Within r2SCAN, SmHfF7 (P21) is found to have a density of 5.30 g/cc and an E_hull (compound itself excluded from the hull) of 22 meV per atom.
HgPb2O2I2 (C2/m, no. 12) was studied in G₀W₀@r²SCAN, where its calculated E_g (G0W0) equals 3.00 eV.
Within r2SCAN, the H interstitial (H(i)) in NiNbAs (Pnma, no. 62) is found to have an interstitial hydrogen binding energy of -0.80 eV, a relaxation volume of one H interstitial of 2.9 Å3 and a change in total magnetic moment of the cell on adding one H atom of 0.00 μ_B.
Ga5Ru6Mo (Cmmm, no. 65) was studied in r2SCAN, where its ΔE_f equals -0.34 eV atom⁻¹.
Interstitial H in Cu2MoO4 (Fddd) was studied in r²SCAN, against HSE06's band edges, where its defect donor level below the conduction band edge equals 1.51 eV, its ionisation energy of the defect's deepest level with respect to the closer band edge equals 1.16 eV, its E_A − E_V equals 1.16 eV and its H⁺ interstitial formation energy at the valence band edge equals 0.43 eV.
CsAsSe2 (P21/c) was studied in r²SCAN+rVV10, where its atomic volume equals 33.5 Å3/atom. Experiment gives it a volume of 33.99 Å³/atom (292 K, diffraction).
Within derived from HSE06, and from the study of doping limits (r²SCAN+rVV10, against HSE06's band edges), divanadium pentoxide (Pnma, no. 62) is found to have an energy difference between the n-type and p-type doping limits of 1.88 eV.
Within RPBE, the SnGa2MgAs4 (102) surface (I-42m, no. 121) is found to have a DFT-RPBE adsorption energy E_ads of H of -0.03 eV.
Within r2SCAN, ZnIrTi (P6_3/mmc, no. 194) is found to have a density of 11.67 g/cc, an E_hull (compound itself excluded from the hull) of 182 meV per atom, a cohesive energy of 4.95 eV atom⁻¹ and a DOS at E_F of 0.68 per eV per atom.
Within HSE06, ReRh7Se36Cl24 (P1, no. 1) is found to have a calculated E_g of 1.18 eV.
ScBiS3 (Pnma, no. 62) was studied in r²SCAN+rVV10, where its density equals 5.01 g/cc, its E_hull (compound itself excluded from the hull) equals 8 meV per atom and its cohesive energy equals 4.51 eV atom⁻¹.
Within the study of doping limits (r²SCAN+rVV10, against HSE06's band edges), PZT 20/80 (Cmm2, no. 35) is found to have an n-type Fermi-level limit below E_C of 0.75 eV and a Fermi-level limit for hole doping, measured upward from the top of the valence band of 0.39 eV.